compound & space group & system & method & remark & highest zone-center phonon frequency [cm⁻¹] & expt. \\
\hline
RuIrSi2 & P4/mmm & - & PET-OMat-S (machine-learned potential) & without LO-TO splitting & 388 & - \\
rutile O2Sn & P4_2/mnm & at 1.5 GPa & GGA-PBEsol & without LO-TO splitting & 742 & O2Sn (rutile, P42/mnm) at ambient pressure: highest zone-centre phonon 779.5 cm⁻¹ (powder, 80 K, Raman spectroscopy) \\
rock-salt ClK & - & - & GGA-PBEsol & without LO-TO splitting & 139 & highest zone-centre phonon 145.4 cm⁻¹ \\
trigonal C2MoNZr2 & P3m1 & - & GGA-PBEsol & without LO-TO splitting & 610 & - \\
hexagonal GaInO3 & P6_3/mmc & - & GGA-PBEsol & without LO-TO splitting & 648 & - \\
trigonal AgCuSn2 & P-3m1 & - & GGA-PBEsol & without LO-TO splitting & 203 & - \\
Cs2PbCl6 & Fm-3m & - & GGA-PBEsol & without LO-TO splitting & 263 & - \\
RuIrAgCu & P3m1 & - & GGA-PBEsol & without LO-TO splitting & 259 & - \\
B1 CNb & - & at 7.5 GPa & GGA-PBEsol & without LO-TO splitting & 566 & CNb (Fm-3m) at ambient pressure: zone-centre TO phonon 17 THz (zone-centre optical mode, TO and LO not distinguished) \\
trigonal Ag2AuSb & P3m1 & - & SevenNet-0 (machine-learned potential) & doubtful: it relaxed to a cell whose proportions differ from the given one's by over 8%; without LO-TO splitting & 145 & - \\
alpha-Sn & Fd-3m & +2% uniaxial strain along [111], other dimensions held & r²SCAN & without LO-TO splitting & 184 & Sn (diamond cubic (alpha-Sn), Fd-3m): highest zone-centre phonon 198 cm⁻¹ (film, 300 K, Raman spectroscopy) \\
cubic MoNb & Pm-3m & - & GGA-PBEsol & without LO-TO splitting & 257 & - \\
smithsonite (ZnCO3) & R-3c & - & PET-OMAD-S (machine-learned potential) & without LO-TO splitting & 1392 & highest zone-centre phonon 1408 cm⁻¹ (powder, Raman) \\
trigonal CHfNNb & P3m1 & - & GGA-PBEsol & without LO-TO splitting & 721 & - \\
Al3P2N & P3m1 & - & GGA-PBEsol & without LO-TO splitting & 668 & - \\
tetragonal CuRuTa2 & I4/mmm & - & GGA-PBEsol & without LO-TO splitting & 223 & - \\
InB2N3 & P3m1 & - & PET-OMAD-S (machine-learned potential) & without LO-TO splitting & 1193 & - \\
trigonal AgRh2Ru & P3m1 & - & r²SCAN & without LO-TO splitting & 253 & - \\
rhombohedral AsCNaO & R3m & - & SevenNet-0 (machine-learned potential) & doubtful: it relaxed to a cell whose proportions differ from the given one's by over 8%; without LO-TO splitting & 2098 & - \\
trigonal AlInN3Sc & P3m1 & - & PET-MAD-S 1.6 (machine-learned potential) & without LO-TO splitting & 714 & - \\
NiB & Cmcm & +1% biaxial strain in the (001) plane & GGA-PBEsol & without LO-TO splitting & 795 & - \\
rock-salt TiC & Fm-3m & +3.38% shear strain between [110] and [001] & MACE-MPA-0 (machine-learned potential) & without LO-TO splitting & 461 & - \\
rock-salt NaCl & Fm-3m & - & GGA-PBEsol & without LO-TO splitting & 167 & NaCl (Fm-3m): highest zone-centre phonon 164 cm⁻¹ (film, far-infrared transmission) \\
BeZnS2 & P-4m2 & - & GGA-PBEsol & without LO-TO splitting & 565 & - \\